GGA-PBEsol gives the neutral $\mathrm{V_{Ge}}$ defect in Si$_{2}$CGe (P3m1) (36-atom supercell) a N(E) within ~0.4 eV of E$_{F}$ of 0.177 states/eV per atom.
DFT-LDA gives ordered CoNiGe$_{0.5}$Si$_{1.5}$ (Pm) (remark: doubtful: the cell and its end members may not have kept one structure) a mixing energy relative to Ni$_{4}$GeSi$_{3}$ and Co$_{4}$GeSi$_{3}$ in the Pm structure of -17.07 meV/atom.
MS2 gives NiSb$_{2}$ (nickel diantimonide) (Pnnm) a N(E) within ~0.4 eV of E$_{F}$ of 0.429 states/eV per atom.
SCAN gives the $\mathrm{Ga_{Cu}}$ defect in ZnCuSe$_{2}$ (R3m) (1 in every 7 substituted) (remark: doubtful: it includes the strain energy of another functional's geometry) a substitutional energy of -1.7 eV.
As measured, CdO (Fm-3m) has a = 4.695 Å (cubic). GGA-PBEsol gives CdO (Fm-3m) an a-axis lattice constant of 4.686 Å.
GGA-PBE gives a Mo$_{2}$WNb$_{2}$(010) slab (Fmm2) (film 6.8 angstroms in thickness) a N(E) within ~0.2 eV of E$_{F}$ of 1.012 states/eV per atom.
PET-OMat-S (machine-learned potential) predicts that the neutral $\mathrm{V_{Mg}}$ defect in ordered Mg$_{0.5}$Cd$_{0.5}$SnO$_{3}$ (R3) (40-atom supercell, referenced to the pure elements) has an E$_{f}$ of 8.7 eV.
PET-MAD-S 1.6 (machine-learned potential) predicts that an ordered Al$_{0.5}$Ga$_{0.5}$N(11$\bar{2}$0) slab (P3m1) (film 7.9 angstroms in thickness) has a surface energy γ of 2.2 J/m^2.
GGA-PBEsol predicts that the $\mathrm{Sn_{Ga}}$ defect (site 3 of 3) in ordered Ga$_{0.5}$Al$_{0.5}$As (P3m1) (1 in every 9 substituted) has an a-axis lattice constant of 4.034 Å, a lattice constant c of 19.90 Å, an average nearest-neighbor distance at the 4-coordinate dopant site of 2.654 Å and a relative change in volume per atom of 1.712 %.
PBE+D3 predicts that a phenacite-type germanium nitride(0001) slab (film 6.2 angstroms in thickness) has an ionization potential of 6.2 eV.
DFT-LDA gives the (0001) surface of alpha-quartz GeO2 (P3121) (9.6 Å film) (remark: doubtful: it includes the strain energy of another functional's geometry) a surface energy γ of 0.5 J/m^2.
PET-OMAD-S+D3(BJ) (machine-learned potential) gives the (11-20) surface of Na3Cl2I (P-3m1) (8.5 Å film) a surface energy γ of 0.4 J/m^2.
GGA-PBE gives the (11-20) surface of InGaAlAs3 (P3m1) (6.2 Å film) an ionization potential of 5.0 eV.
GFN1-xTB (tight binding) predicts that In3GaN4 (P-43m) has a maximum zone-centre vibrational frequency of the computational cell of 442.4 cm⁻¹ and a mixing energy relative to InN and GaN in the F$\bar{4}$3m structure of -39.70 meV/atom.
GGA-PBEsol gives a Fe dopant on a W site (Fe_{W}) in a sheet of VWS2Se2 (25% Fe substitution) (remark: doubtful) a work function of 5.7 eV.
GGA-PBEsol gives AuLa (Cmcm) an E$_{form}$ of -0.8 eV/atom.
GGA-PBEsol gives a neutral In vacancy (11-fold site) in In2Bi (P-6m2) (27-atom cell, Bi-rich) an E$_{f}$ of 0.5 eV.
r²SCAN gives ordered Zn$_{0.5}$Cd$_{0.5}$Bi$_{2}$O$_{6}$ (Pm) (remark: doubtful: the gap is so narrow that the bands may be inverted) an average electron effective mass of 0.34 m0.
r²SCAN gives Ba3SrZr4O12 (Im-3m) (remark: doubtful: it includes the strain energy of another functional's geometry) a mixing energy relative to BaZrO$_{3}$ and SrZrO$_{3}$ in the Pm$\bar{3}$m structure of 1.143 meV/atom.
In the lab, bulk PbFCl (P4/nmm) shows an optical gap of 4.59 eV (single crystal, transmission edge). HSE06@PBE predicts that a matlockite PbFCl(100) slab (P4/nmm) (film 10.0 angstroms in thickness) has a calculated lowest direct bandgap of 4.610 eV.
rev-vdW-DF2 gives a sheet of δ-gallium selenide (P6$_{3}$mc) (3L) a hole conductivity effective mass (directional harmonic mean) of 1.849 m0.
GGA-PBE gives Ag substituting for Sr in Sr2HfRuO6 (C2/m) (1 in 8) a substitutional energy of 5.8 eV.
In the lab, LiNbO3 (R3c) shows a shear modulus of 66.86 GPa (trigonal, single crystal, 298 K, Hill average of single-crystal constants, adiabatic, ultrasonic pulse), a Young's modulus of 170 GPa, a C11 of 203 GPa (single crystal), a C12 of 53 GPa (single crystal, constant field), a C13 of 75 GPa (single crystal, constant field) and a C33 of 242.4 GPa (single crystal). MACE-MPA-0 (machine-learned potential) predicts that trigonal lithium niobate has a polycrystalline shear modulus in the Voigt-Reuss-Hill approximation of 43.51 GPa, an aggregate Young's modulus Y (VRH) of 113.1 GPa, a C$_{11}$ of 171.0 GPa, a C$_{12}$ of 58.21 GPa, a C$_{13}$ of 50.80 GPa and a C$_{33}$ of 186.8 GPa.
DFT-LDA predicts that A15 Nb$_{3}$Si (Pm$\bar{3}$n) has an E$_{form}$ of -0.4 eV/atom.
AM05+SOC gives Ti3TaNbRu5 (Pm) a N(E) within ~0.4 eV of E$_{F}$ of 0.898 states/eV per atom.
DFT-LDA gives an ordered CuIn$_{0.5}$Ga$_{0.5}$O$_{2}$(11$\bar{2}$0) slab (P$\bar{3}$m1) (film 4.7 angstroms in thickness) a CBM depth below vacuum of 4.8 eV.
GGA-PBE gives a Nb$_{2}$S$_{5}$(100) slab (C2) (film 7.8 angstroms in thickness) a CBM depth below vacuum of 5.3 eV.
r²SCAN predicts that a GaInScN$_{3}$(11$\bar{2}$0) slab (P3m1) (film 4.8 angstroms in thickness) (remark: doubtful: it includes the strain energy of another functional's geometry) has a surface energy γ of 2.3 J/m^2.
PET-OMAD-S+D3(BJ) (machine-learned potential) predicts that ordered Sn$_{0.5}$Ge$_{0.5}$S$_{0.5}$Se$_{1.5}$ (Cm) (remark: without LO-TO splitting) has a highest optical phonon frequency at Γ of 305 cm⁻¹.
GGA-PBE gives the (110) surface of B2 FeRh (Pm-3m) (8.5 Å film) a work function of 4.8 eV.
GGA-PBE predicts that ordered Sn$_{0.25}$Ge$_{0.75}$F$_{2}$ (C2) has a hole conductivity effective mass (directional harmonic mean) of 1.851 m0.
When the (110) surface of Ir (Fm-3m) is measured, the work function is 5.42 eV (fcc, single crystal, (110) face, field emission retarding potential). GGA-PBE gives the (110) surface of fcc Ir (Fm-3m) (5.5 Å film) a work function of 5.0 eV.